Computed values

At the a Pourbaix diagram (r²SCAN, with tabulated energies of ions and oxides) level, Au₂SnZn₂ [I4/mmm] (pH: 7) shows a driving force to decompose in water at pH 7 and 1.23 V of 2.35 eV per atom, a share of its atoms other than O and H that dissolve or leave as gas at pH 7 and 1.23 V of 40 % and a volume of the solids with oxygen that it turns into at pH 7 and 1.23 V, over its own of 0.4.
According to r2SCAN meta-GGA, O₂Re [P4₂/mnm] has a volume of 11 Å³ per atom. Measurements on O2Re (Pbcn) find a volume of 10.41 Å³/atom (diffraction).
According to r2SCAN meta-GGA, InKMo₂O₈ [P3̄m1] has a net moment of 0.0 μB per atom.
According to DFT (PBEsol), Rh₃Tc [P6₃/mmc] has a volume of 14 Å³ per atom.
According to r²SCAN, from the optical spectrum, Cu₂NaO₃ [Cmmm] has a plasma energy of the free electrons of 3.36 eV.
At the r²SCAN+rVV10 level, PdSe2 [P21/c] shows a density of 6.68 g/cm³ and a cohesive energy of 3.60 eV/atom. When PdSe2 (distorted pyrite-type orthorhombic, Pbca) is measured, the density is 6.77 g/cm³.
At the r²SCAN+rVV10 level, Rh3PbB2 [P6/mmm] shows a highest plasma frequency of 5.44 eV and a ratio of the highest to the middle plasma frequency of 2.0.
At the r2SCAN meta-GGA level, NbRhZn₂ [Fm3̄m] shows an energy of formation of -0.2 eV per atom.
According to r2SCAN meta-GGA, LiMg2Ga2 [P4/m] has an energy of formation of -0.2 eV per atom.
According to r²SCAN, of the electrons alone, at long wavelengths, MoO₄Sc [C2/m] has a refractive index of 2.544 and a birefringence of 0.651.
At the r2SCAN meta-GGA level, RhSn [Pnma] shows a net moment of 0.0 μB per atom.
At the r2SCAN meta-GGA level, TiTc2 [I4/mmm] shows a density of 9.23 g/cm³, an energy above competing phases of 18 meV/atom, a cohesive energy of 6.14 eV/atom and a states at Fermi level of 0.60 per eV per atom.
According to r2SCAN meta-GGA, VW [P4/nmm] has a phonon-limited resistivity at 300 K along the best direction of 9.08 μΩ cm, a ratio of the highest to the lowest resistivity by direction of 1.06, a phonon-limited resistivity at 77 K by Ziman's formula in r2SCAN of 0.99 μΩ cm, a rise of the phonon-limited resistivity with temperature at 300 K in r2SCAN of 0.39 % per K, a Drude lifetime of the electrons at 300 K in r2SCAN of 10.0 fs and a plasma energy in r2SCAN of 7.20 eV.
According to r²SCAN+rVV10, alpha-CdIn₂Se₄ has a hole mass in the heaviest direction of 1.24 mₑ, a holes' distance to the next band at their edge of 0.31 eV, an electrons' least distance to the next band, among the states near their edge of 1.34 eV, a holes' least distance to the next band, among the states near their edge of 0.00 eV, a distance from the electrons' edge to the other spin's of 0.00 eV and a distance from the holes' edge to the other spin's of 0.00 eV.
According to r2SCAN meta-GGA, Au₂NaSb [Fm3̄m] has a calculated band gap of 0.0 eV.
At the DFT (PBEsol) level, CuIn₂ [Fm3̄m] shows a net moment of 0.0 μB per atom.